Calculated properties

At the PBE+D3(BJ) level, ScB$_5$N$_6$ (P3m1) shows a volume of 10.5 Å^3/atom. According to r2SCAN, Ba3Zr2SnO9 (P4/mmm) has a hole conductivity effective mass (directional harmonic mean) of 1.348 m₀. According to PBE, CrVSe$_4$ (Imma) has a volume of 21.0 Å^3/atom. According to SCAN, KNaLi$_2$Se$_2$ (P4mm) (remark: doubtful: it includes the strain energy of another functional's geometry) has a ΔH$_f$ of -1.34 eV atom⁻¹. At the MACE-MPA-0 (machine-learned potential) level, IrPt$_7$Si$_8$ (Pm) (-1.5% (100) biaxial strain) shows a strain energy E$_s$ of 7.433 meV/atom and an average of the two in-plane principal stresses (tension taken as positive) of -5.319 GPa. At the PBE+U level, K2MnC2O6 (Fdd2) shows an a of 11.99 Å, a lattice constant b of 17.81 Å and a cell length c of 6.737 Å. According to GFN1-xTB (tight binding), GeSi$_4$C$_4$Sn (P3m1) (-2% (10$\bar{1}$0) biaxial strain) has an electronic DOS in a window of about ±0.2 eV centered on the Fermi energy of 0.049 states/eV per atom, a strain energy E$_s$ of 11.68 meV/atom and an average of the two in-plane principal stresses (tension taken as positive) of -7.122 GPa. At the r2SCAN level, GaN (gallium(III) nitride) (remark: without LO-TO splitting) shows a highest optical phonon frequency at Γ of 697 cm^-1. In the lab, GaN (P63mc) shows a highest zone-centre phonon of 692 cm⁻¹ (300 K, inelastic x-ray scattering). According to LDA+U, CoCl$_2$ (cobalt dichloride) (C2/m) (with the lattice vectors of MnCl$_2$) has a magnetic moment per atom of 0.00 μB per atom. At the PBE level, Zr$_3$Sn$_3$N$_8$ (Imm2) shows a hole conductivity effective mass (directional harmonic mean) of 0.695 m₀, a G$_{VRH}$ of 79.29 GPa and an E$_{Hill}$ of 206.8 GPa. According to r2SCAN+D3(BJ), SnHfSSe$_3$ (Pm) has a ΔH$_f$ of -1.01 eV atom⁻¹. At the AM05 level, Fe$_5$Pt$_3$ (Im$\bar{3}$m) (with the lattice vectors of Fe$_5$Co$_3$) shows an electronic DOS in a window of about ±0.2 eV centered on the Fermi energy of 1.315 states/eV per atom, a spin polarization around the Fermi energy of -68.25 % and a max. atomic spin moment m$_s$ of 2.643 μB.